Compound	Symmetry	Case	Functional	Remark	Result	experiment
Sr2SnTe3	P-3m1	-	DFT-PBEsol	-	bulk modulus 39 GPa	-
tetragonal Rb2HfClBr5	I4mm, tetragonal	-	DFT-HSE06	-	computed band gap 4.4 eV	-
triclinic ordered CdMnS0.5Se1.5	P1, triclinic	under uniaxial strain of +2.4% in the [001] direction	DFT-HSE06	-	hole mass (harmonic mean over directions) 0.606 m_e; largest spin moment on one atom 4.492 μB	-
PtTa2Te6	C2/m	-	HSE06+D3(BJ)	-	computed band gap 0.0 eV	-
tetragonal Ca2Ir4ZnSi3	P-4m2, tetragonal	-	DFT-HSE06	-	energy of formation -0.9 eV/atom	-
orthorhombic La3Ag2NiGa2Sn	Imm2, orthorhombic	-	DFT (LDA)	doubtful: it includes the strain energy of another functional's geometry	energy relative to the Amm2 order 4.614 meV/atom	-
ZrNbPt2Pd4	P4/mmm	-	SevenNet-0 (machine-learned potential)	-	shear modulus (Hill average) 58.02 GPa; Young's modulus (Hill average) 158.9 GPa; elastic constant C11 310.7 GPa; elastic constant C12 152.3 GPa; elastic constant C13 164.0 GPa; elastic constant C33 251.9 GPa	-
hexagonal zirconium(II) oxide	P-62m, hexagonal	(0001) biaxial strain, ε∥ = +1.5%, ε⊥ = 0	DFT-PBEsol	-	density of states within about 0.2 eV of the Fermi level 0.067 states/eV per atom; energy relative to the unstrained cell 7.787 meV/atom; mean in-plane stress, positive in tension 6.618 GPa	-
orthorhombic Y2LuZn6Al6	Fmmm, orthorhombic	-	DFT-HSE06	-	volume 18 Å³/atom	-
cubic WAg	Pm-3m, cubic	3 GPa	DFT-r2SCAN	-	density of states within about 0.2 eV of the Fermi level 1.171 states/eV per atom; mean Fermi velocity 3.956 10⁵ m/s	-
Ga3Al2As2Sb3	I-4m2	-	DFT-PBEsol	-	energy of formation -0.2 eV/atom	-
Rh3Co4Pt	Pmm2	-	SevenNet-0 (machine-learned potential)	-	lowest optical phonon at the zone centre (negative if imaginary) 51.26 cm⁻¹	-
TiB	Pnma	-	MS-B86bl	-	computed band gap 0.0 eV	band gap = 0 eV (a metal, no gap)
FeF3	Pm-3m	spins 90° spiral	DFT (LDA)	-	net moment 0.0 μB/atom	-
trigonal Mo3S2Te4	P3m1, trigonal	1.5 GPa	vdW-DF-cx	-	computed band gap 0.0 eV	-
orthorhombic Ag4Co	Ibam, orthorhombic	under uniaxial strain of -0.75% in the [100] direction	PET-OMat-S (machine-learned potential)	-	volume 17 Å³/atom	-
monoclinic SO3 (sulfuric anhydride)	P2_1/c, monoclinic	under uniaxial strain of -2% in the [001] direction	HSE06+D3(BJ)	-	computed band gap 7.5 eV	-
trigonal CaAg2S2	P-3m1, trigonal	5 GPa	HSE03	-	mean electron mass 0.22 m_e	-
trigonal Ba3MgRh2O8	P-3m1, trigonal	-	DFT-PBEsol	-	energy of formation -1.8 eV/atom	-
orthorhombic ordered Ta0.5Nb0.5Mo7	Cmmm, orthorhombic	-	MACE-MPA-0 (machine-learned potential)	-	energy of formation -0.1 eV/atom	-
orthorhombic CuAgC4N6	Amm2, orthorhombic	(001) plane strained biaxially by +1%	PET-OMat-S (machine-learned potential)	doubtful: it relaxed to a cell whose proportions differ from the given one's by over 8%	energy relative to the unstrained cell 0.292 meV/atom; mean in-plane stress, positive in tension 0.229 GPa	-
tetragonal MnNi12Ag3	P4/mmm, tetragonal	-	HSE12s	doubtful: the cells may be in different spin or electronic states, so their differences needn't come from the stated change	net moment 0.9 μB/atom	-
tetragonal K2SrCdSb2	P-4m2, tetragonal	constrained to the Rb2SrCdSb2 lattice	DFT-HSE06	-	computed smallest direct gap 1.019 eV	-
O2BrF	Cc	-	r²SCAN+D3(BJ)	-	volume 16 Å³/atom	-
hexagonal TiN (titanium mononitride)	P-6m2, hexagonal	-	DFT-PBEsol	-	volume 10 Å³/atom	TiN (Fm-3m): volume = 9.49 Å³/atom (diffraction)
triclinic PbSnTe2	P-1, triclinic	P-1 ordered phase	PET-OMAD-S (machine-learned potential)	-	energy of formation -0.3 eV/atom	-
rhombohedral VS2H	R3m, rhombohedral	constrained to the NbS2H lattice	HSE06+D3(BJ)	doubtful: the result may have an error that comes from the set-up or the analysis	elastic constant C44 19.89 GPa	-
monoclinic La3Cu2Ge4	C2/m, monoclinic	-	DFT-r2SCAN	-	density of states within about 0.2 eV of the Fermi level 0.425 states/eV per atom	-
CBrN	I4mm	-	HSE06+D3(BJ)	-	computed smallest direct gap 6.491 eV	-
orthorhombic IrCo3Ni	Imm2, orthorhombic	-	DFT-r2SCAN	-	net moment 0.0 μB/atom	-
monoclinic Po3AsP	P2/c, monoclinic	(100) plane strained biaxially by +1.5%	r²SCAN+D3(BJ)	-	lattice constant a 10.04 Å; lattice constant b 8.330 Å; lattice constant c 7.190 Å; density 8.099 g/cm³; mean distance to the nearest neighbour 2.787 Å; shortest distance from P to its first shell of neighbours 2.704 Å	-
C4F12O5Sb2	C2/c	at 1 GPa	DD-PBE0	-	computed smallest direct gap 9.288 eV	-